When Sr4MoO6 in R-3c is calculated with DFT (r2SCAN), the volume is 15.1 Å³ per atom.

When monoclinic YSc2SbTe3 in P21/m, no. 11 is calculated with r2SCAN+rVV10, the volume is 30.0 Å³ per atom.

When ScMg2 in Cmcm is calculated with DFT (r2SCAN), the volume is 23.2 Å³ per atom.

When orthorhombic KCuZrS3 in Cmcm, no. 63 is calculated with hybrid DFT (HSE06), the volume is 21.8 Å³ per atom.

We ran r2SCAN+rVV10 on SmRh2Zn3 in P6/mmm and found that its volume is 16.6 Å³ per atom.

When tetragonal Ag3SiTe4 in I-42m, no. 121 is calculated with r2SCAN+rVV10, the volume is 30.0 Å³ per atom.

We ran DFT (r2SCAN) on hexagonal La4Pt3Te in P63/mmc, no. 194 and found that its volume is 29.2 Å³ per atom.

We ran r2SCAN+rVV10 on tetragonal Ba2Ga7Sn in P4mm, no. 99 and found that its volume is 23.3 Å³ per atom.

We ran r2SCAN+U on monoclinic Sr7Cu8CoO16 in Cm, no. 8 and found that its volume is 12.9 Å³ per atom.

When orthorhombic MoCoAs in Pnma, no. 62 is calculated with DFT (r2SCAN), the volume is 13.3 Å³ per atom.

We ran DFT (r2SCAN) on Ti2SnO6 in Pnnm and found that its volume is 11.0 Å³ per atom.

When NdRhZn in Pnma is calculated with DFT (r2SCAN), the volume is 19.8 Å³ per atom.

When HfZr2N4 in Cmc21 is calculated with DFT (r2SCAN), the volume is 12.1 Å³ per atom.

We ran DFT (r2SCAN) on tetragonal Sr5Tl3 in I4/mcm, no. 140 and found that its volume is 39.3 Å³ per atom.

When monoclinic Lu6MnIn5O18 in Cm, no. 8 is calculated with r2SCANh, the volume is 13.2 Å³ per atom.

We ran DFT (r2SCAN) on hexagonal Pr2Ni12As7 in P-6, no. 174 and found that its volume is 14.0 Å³ per atom.

When LaMoN3 in C2/c is calculated with DFT (r2SCAN), the volume is 16.3 Å³ per atom.

We ran DFT (r2SCAN) on Ag7ZnCr8Hf8S32 in Fmm2 and found that its volume is 20.3 Å³ per atom.

We ran HSEsol on tetragonal NiZn15Sn16Sb32 in P-4, no. 81 (non-spin-polarized) and found that its volume is 30.6 Å³ per atom.

When triclinic Be8MnAl7Si8N24 in P1, no. 1 is calculated with DFT (r2SCAN), the volume is 9.1 Å³ per atom.

We ran DFT (r2SCAN) on monoclinic Cu2RhO5 in C2/c, no. 15 and found that its volume is 10.1 Å³ per atom.

When rhombohedral ordered Mg0.9375Cd0.0625B9N in R3m, no. 160 is calculated with DFT (r2SCAN), the volume is 7.9 Å³ per atom.

When CdBeSe2 in I-42d is calculated with DFT (r2SCAN), the volume is 22.2 Å³ per atom.

We ran r2SCAN+D4 on Te2SO7 in Pmn21 and found that its volume is 14.4 Å³ per atom. Measurements on Te2SO7 (Pmn21) find a volume of 14.33 Å³/atom (diffraction).

When Ga2GeO4(OH)2 in Pna21 is calculated with DFT (r2SCAN), the volume is 9.1 Å³ per atom.

When trigonal Pt2SnTe3 in P-3m1, no. 164 is calculated with r2SCAN+rVV10, the volume is 24.6 Å³ per atom.

We ran r2SCAN+rVV10 on orthorhombic Sr4Ga3Ge in Pmm2, no. 25 and found that its volume is 30.1 Å³ per atom.

We ran DFT (LDA) on tetragonal PdSn2 in I41/acd, no. 142 and found that its volume is 20.8 Å³ per atom. Experimentally, it has a volume of 21.37 Å³/atom (diffraction).

We ran DFT (r2SCAN) on orthorhombic Y3Ga9Al2 in Immm, no. 71 and found that its volume is 18.8 Å³ per atom.

We ran r2SCAN+U on triclinic Ca5DyFeTi5Si6O30 in P1, no. 1 and found that its volume is 11.5 Å³ per atom.

When tetragonal ZrCu4Si2 in P42/mnm, no. 136 is calculated with DFT (r2SCAN), the volume is 13.4 Å³ per atom.

We ran r2SCAN+rVV10 on orthorhombic ordered SiTe0.25S0.75 in Pmn21, no. 31 and found that its volume is 21.5 Å³ per atom.